Crystal, Space group, System, Method, Remark, Result, lab value
BeBr3ClCu2, Cm, -, BEEF-vdW, -, ΔH_f -0.78 eV/atom, -
Hg4Pb2S3Se3, P1, -, PET-OMAD-S (machine-learned potential), -, B_0 28 GPa, -
Cd2SeTe, I-42d, -, DD-RSH-CAM+SOC, -, calculated min. direct gap 1.486 eV, -
BaScAgTe3, Cmcm, -, r2SCAN, -, harmonic mean of the directional hole effective masses 0.310 m0; Γ-point frequency of the computational cell's topmost phonon branch 200.8 cm⁻¹, -
Rh3TaTi4, P4/mmm, -, r2SCAN+rVV10, -, electronic DOS in a window of about ±0.2 eV centered on the Fermi energy 0.961 states/eV per atom, -
BaSrGa2Sn2, P4mm, on the lattice of BaSrGa2Al2, r2SCAN, -, (ρλ)_c 40.30 10⁻¹⁶ Ω m², -
HfZrPtSe6, P3m1, "+1% biaxial strain in the (0001) plane, other dimensions held", HSE06, -, calculated band gap 0.61 eV, -
Al2BaO4, C2, -3.6% [001] uniaxial strain, SCAN+rVV10, -, cell volume per atom 14.6 Å3/atom, unstrained Al2BaO4 (P6322): volume 14.88 Å³/atom (diffraction)
LuO4Ta, P2/c, +2.4% [010] uniaxial strain, PBEsol, without LO-TO splitting, top zone-centre optical mode 805 cm⁻¹, -
ZrCu3S4, P-43m, -, SOGGA, -, ΔH_f -0.56 eV/atom, -
PbSSeSn, R3m, +2.4% (0001) biaxial strain, PBEsol, -, strain energy 7.083 meV/atom; ⟨σ_∥⟩ (tension positive) 1.779 GPa, -
GeHfPd, P-6m2, -, LDA, -, electronic DOS in a window of about ±0.2 eV centered on the Fermi energy 0.375 states/eV per atom; mean carrier speed at the Fermi energy 5.574 10⁵ m/s, -
Ti2MoGe2, C2/m, -, r2SCAN, -, "electronic DOS in a window of about ±0.2 eV centered on the Fermi energy 0.620 states/eV per atom; intraband plasma frequency ω_p (isotropic average) 4.113 eV; bulk resistivity × MFP, directional mean 14.16 10⁻¹⁶ Ω m²", -
ZrTiTa2Nb4Ge4, I4mm, -, HSE06, -, electronic DOS in a window of about ±0.4 eV centered on the Fermi energy 0.319 states/eV per atom; ΔE_mix vs. P4mm TiTaNb2Ge2 and P4mm ZrTaNb2Ge2 6.667 meV/atom, -
Al2Mo, P2/m, with the lattice vectors of TiAl2, PBEsol, -, "electronic DOS in a window of about ±0.2 eV centered on the Fermi energy 0.748 states/eV per atom; intraband plasma frequency ω_p (isotropic average) 4.273 eV; bulk resistivity × MFP, directional mean 11.49 10⁻¹⁶ Ω m²", -
Pd2B, Pnnm, -3.6% biaxial strain in the (100) plane, r2SCAN, -, min. optical phonon freq. at Γ (imag. as negative) 86.23 cm⁻¹, -